DFT (PBEsol) gives AlNbO4 in I41md an average electron effective mass of 1.63 m0. DFT (r2SCAN) gives AgAuCuIn₂ in #156 a ρ of 10.19 g/cm³, a mean NN distance of 2.715 Å, a unit cell dimension a of 4.493 Å, a lattice constant c of 5.576 Å and an average nearest-neighbor distance at the 11-coordinate Cu site of 2.832 Å. DFT (PBEsol) gives CaTiF6 in Fm-3m a computed band gap Eg of 4.9 eV. DFT (PBEsol) predicts that PtV₅ in #65 (keeping the V₅Ni lattice) has a wavenumber of the lowest-lying optical phonon at the Brillouin zone centre (negative if imaginary) of 151.4 1/cm. PET-OMat-S (machine-learned potential) gives MgS₆Sr₅ in #12 (uniaxially strained by -2.4% along [010]) a wavenumber of the lowest-lying optical phonon at the Brillouin zone centre (negative if imaginary) of 85.45 1/cm. DFT (r2SCAN) predicts that ScCu4Cd in F-43m has a ρ of 7.997 g/cm³, a mean NN distance of 2.611 Å, a unit cell dimension a of 6.992 Å and an average nearest-neighbor distance at the 16-coordinate Cd site of 2.931 Å. hybrid DFT (HSE06) gives SrNaN in I4mm a ΔHf of 0.4 eV/atom. optB86b-vdW gives Pb₃SSnTe₃ in #160 an average electron effective mass of 0.13 m0. DFT (PBEsol) predicts that C₆NbTi₅ in #164 (uniaxially strained by -1.5% along [0001]) has a wavenumber of the lowest-lying optical phonon at the Brillouin zone centre (negative if imaginary) of 114.1 1/cm. DFT (r2SCAN) predicts that AcAg₂BS₄ in #23 has a ΔHf of -1.0 eV/atom. GW (G0W0 from r2SCAN) predicts that Mg₄SSe₃ in #160 has a computed band gap Eg of 4.5 eV. Measurements on MgO2 (Pa-3) find an optical gap of 4.41 eV (nanostructure, UV-Vis absorption). evGW0@PBEsol gives magnesium peroxide (MgO₂) in #205 (biaxially strained by -3% in the (001) plane, cell otherwise fixed) a computed band gap Eg of 8.2 eV. DFT (r2SCAN) predicts that ferroelectric orthorhombic hafnium oxide ((100) biaxial strain, ε = -2%) has a total energy per atom referenced to zero strain of 12.57 meV per atom and a mean biaxial stress (tension positive) of -9.001 GPa. MACE-MPA-0 (machine-learned potential) gives AlGaHf₂ in #225 (remark: doubtful: the cell is unstable against strain in DFT) a stiffness matrix element C11 of 113.7 GPa, a stiffness matrix element C12 of 143.0 GPa and a stiffness matrix element C44 of 33.17 GPa. In the lab, HgI (I4/mmm) shows a volume of 35.39 Å³/atom (diffraction). PET-OMAD-S+D3(BJ) (machine-learned potential) gives mercurous iodide (HgI) in #139 a volume per atom of 34 Å³ per atom. PBE0+SOC gives BaO3 in Aea2 (at 10 GPa) a computed band gap Eg of 5.9 eV. AM05 gives BaSr3O4 in Pm-3m a relative permittivity εr (electronic contribution, averaged over directions) of 3.944, a zero-frequency electronic refractive index (directional average) of 1.986 and a Δn (ne − no) of 0.000. PET-MAD-S 1.6 (machine-learned potential) gives Cd₆S₂SeTe₃ in #8 a ΔHf of -0.7 eV/atom. PET-OMAD-S (machine-learned potential) gives Cd₃MgS₂Te₂ in #6 a ΔHf of -0.6 eV/atom. DFT (PBEsol) predicts that F₆NbZn in #149 ((0001) biaxial strain, ε = +1.6%) has a D(E) averaged from about 0.2 eV below to about 0.2 eV above EF of 1.592 states/eV per atom, a total energy per atom referenced to zero strain of 1.531 meV per atom and a mean biaxial stress (tension positive) of 0.966 GPa. MACE-MPA-0 (machine-learned potential) gives C₂Ge₆PbSi₇ in #44 a bulk modulus K of 74 GPa. DFT (PBEsol) predicts that B₂RhRu₂Y in #65 has a D(E) averaged from about 0.2 eV below to about 0.2 eV above EF of 0.542 states/eV per atom, a VRH shear modulus G of 118.5 GPa, a VRH-averaged elastic modulus E of 304.8 GPa, a polarization-averaged intraband plasma energy of 4.299 eV, a directionally averaged resistivity–mean free path product of 11.65 10⁻¹⁶ Ω m² and a Poisson's ratio (Hill) of 0.286. DFT (PBEsol) predicts that AgCuGa₂La in #119 has an in-plane ρλ product of 12.98 10⁻¹⁶ Ω m², a ρ0λ along c of 9.534 10⁻¹⁶ Ω m², a Poisson's ratio (Hill) of 0.344, a speed of sound (longitudinal, polycrystalline) of 4.149 km/s, a polycrystalline transverse sound velocity of 2.022 km/s and a Debye temperature ΘD from the average sound velocity of 252.3 K. DFT (PBEsol) gives ScSrTe₄Y in #10 ((001) biaxial strain, ε = +0.8%) a wavenumber of the lowest-lying optical phonon at the Brillouin zone centre (negative if imaginary) of 45.16 1/cm. DFT (PBEsol) gives As₃GaIn₂ in #119 a wavenumber of the lowest-lying optical phonon at the Brillouin zone centre (negative if imaginary) of 48.42 1/cm, an average κL at 300 K of 14.76 W m⁻¹ K⁻¹, a lattice thermal conductivity perpendicular to the c axis at 300 K of 15.69 W m⁻¹ K⁻¹, a c-axis lattice thermal conductivity at 300 K of 12.90 W m⁻¹ K⁻¹ and an average κL at 300 K (isotopically pure) of 14.81 W m⁻¹ K⁻¹. hybrid DFT (HSE06) gives Cs2KRbSe2 in P-4m2 (on the lattice of Cs2KRbTe2) a computed minimum direct band gap of 2.289 eV. vdW-DF2 gives Al₃As₂GaSb₂ in #25 a VRH shear modulus G of 30.14 GPa, a VRH-averaged elastic modulus E of 73.66 GPa, a frequency of the highest optical mode at Γ in the computed cell of 319.2 1/cm, a mixing energy relative to GaAl₃As₄ and GaAl₃Sb₄ in the Pmm2 structure of 33.20 meV per atom, a Poisson's ratio (Hill) of 0.222 and an estimated Vickers hardness (empirical correlation) of 4.552 GPa. DFT (r2SCAN) gives beryllium sulfide (BeS) in #136 a volume per atom of 15 Å³ per atom. N12 predicts that Co2NiCu3Sn6 in R-3 (at 8 GPa) has a D(E) averaged from about 0.4 eV below to about 0.4 eV above EF of 0.505 states/eV per atom. vdW-DF-cx gives Ba₂CoIn in #160 a ΔHf of 0.1 eV/atom. DFT (r2SCAN) gives LiNiP in #129 a volume per atom of 13 Å³ per atom. TM gives Ag₃Au₃Sn₂ in #187 a D(E) averaged from about 0.2 eV below to about 0.2 eV above EF of 0.264 states/eV per atom.